Simulation summary

When Na2HgGeO4 (Pmm2) is calculated with PBEsol, the volume is 11.9 Å³/atom.
When HfGeSi2O8 (C2/m) is calculated with r2SCAN, the mean electron mass is 0.45 m_e.
We ran r2SCAN on gallium aluminum arsenide (Ga5AlAs6) (Cm) (biaxially strained by -0.5% in the (001) plane) and found that its calculated smallest direct gap is 1.088 eV.
We ran PBE+D3(BJ) on ordered WS0.5Se1.5 (P3m1) and found that its mean electron mass is 0.47 m_e.
When Li6SiWS8 (P-42m) is calculated with PBEsol (remark: doubtful: it includes the strain energy of another functional's geometry), the energy of formation is -0.95 eV/atom.
We ran r2SCAN on tin carbide (Sn5C3) (P-43m) and found that its Vickers hardness (empirical estimate) is 6.383 GPa, its longitudinal speed of sound in a polycrystal is 4.771 km/s, its transverse speed of sound in a polycrystal is 2.562 km/s and its elastic Debye temperature is 312.3 K.
We ran PBEsol on PbSiGe2 (P3m1) (-0.8% uniaxial strain along [1-100]) and found that its volume is 25.9 Å³/atom.
When anti-CdCl2-type Cs2O (biaxially strained by -1.2% in the (0001) plane) is calculated with MS2, the volume is 34.6 Å³/atom. In experiments on unstrained Cs2O (R-3m), the volume is 33.10 Å³/atom (diffraction).
When a 2D sheet of niobium molybdenum sulfide (NbMoS4) (uniaxial strain ε_yy = +3%, y in-plane and ⊥ shortest lattice vector) is calculated with PBEsol, the work function is 6.07 eV.
We ran PET-OMAD-S (machine-learned potential) on yttrium scandium aluminum nitride (YSc6AlN8) (C2/m) (+1.6% [001] uniaxial strain) and found that its volume is 11.3 Å³/atom.
When tetragonal Mn2Sb (P4/nmm) is calculated with rSCAN, the net moment is 0.00 μB/atom. In the lab, Mn2Sb (P4/nmm) shows a saturation moment per atom of 0.624 μB.
We ran r2SCAN on ordered Mg0.5Cd0.5Te (P4/mmm) (-1% [001] uniaxial strain) (remark: without LO-TO splitting) and found that its top optical phonon is 156 cm-1.
When Zn2PCl (P3m1) is calculated with HSEsol, the calculated band gap is 0.30 eV.
We ran LDA on tungsten molybdenum rhenium sulfide (WMo2ReS8) (P-6m2) and found that its density of states within about 0.4 eV of the Fermi level is 0.253 states/eV per atom.
When GeTi3O8 (C222) is calculated with PBEsol, the lowest optical phonon at the zone centre (negative if imaginary) is 121.0 cm⁻¹, the mean electronic relative permittivity is 5.995 and the long-wavelength refractive index (mean over directions) is 2.448.
When a 2D sheet of zirconium molybdenum selenide (ZrMoSe4) is calculated with PBE (remark: doubtful: the result may have an error that comes from the set-up or the analysis), the work function is 5.60 eV.
When calcium osmium sulfide (CaOsS3) (Pnma) is calculated with MACE-MPA-0 (machine-learned potential), the bulk modulus is 74 GPa.
When calcium aluminum hafnium oxide (CaAl2HfO6) (Imm2) is calculated with LDA, the hole mass (harmonic mean over directions) is 1.138 m_e.
We ran PBE on BaZrSi2O7 (Imma) and found that its energy of formation is -2.60 eV/atom.
When Cs2Pb2Br3Cl3 (R-3m) (-1% biaxial strain in the (0001) plane) is calculated with PBEsol, the strain normal to the (0001) plane is 1.412 %.
We ran r2SCAN on potassium iron selenide (KFeSe2) (C2/c) (biaxially strained by -1% in the (001) plane) and found that its longest distance from Se to its first shell of neighbours is 2.364 Å and its strain normal to the (001) plane is 0.331 %.
We ran MACE-MPA-0 (machine-learned potential) on Pb3ZrNb2O9 (Cmm2) (remark: without LO-TO splitting) and found that its top optical phonon is 571 cm-1.
When hafnium telluride (HfTe) (P-6m2) is calculated with PBEsol, the volume is 22.6 Å³/atom.
We ran r2SCAN on orthorhombic ZnSb (Pbca) (-1% [100] uniaxial strain) and found that its calculated smallest direct gap is 0.676 eV.
When PtSn4-type IrSn4 is calculated with PBEsol, the volume is 22.8 Å³/atom. When IrSn4 (I41/acd) is measured, the volume is 22.66 Å³/atom (diffraction).
We ran rev-vdW-DF2 on BiCoO2S (Pmm2) and found that its largest spin moment on one atom is 1.796 μB.
When silver cobalt manganese oxide (Ag2CoMnO4) (I-4m2) is calculated with PW91, the density of states within about 0.2 eV of the Fermi level is 0.791 states/eV per atom, the spin polarisation near the Fermi level is -33.89 % and the largest spin moment on one atom is 3.823 μB.
When SrZrCu4Si4 (P4mm) is calculated with PBE, the density of states within about 0.2 eV of the Fermi level is 0.294 states/eV per atom.
When calcium manganese oxide (Ca3MnO4) (C2/m) is calculated with PBEsol, the largest spin moment on one atom is 4.313 μB.
When lanthanum scandium hafnium oxide (LaScHf2O7) (C2/c) (C2-type order, 33% pairs of dissimilar atoms) is calculated with PBEsol (remark: doubtful), the hole mass (harmonic mean over directions) is 1.905 m_e.
When CoNi2OF4 (Cmc2_1) is calculated with PBE+U, the lattice constant a is 3.891 Å, the lattice constant b is 10.09 Å and the lattice constant c is 10.29 Å.
When pyrite-type SiP2 is calculated with PBE+D3(BJ), the energy of formation is -0.24 eV/atom.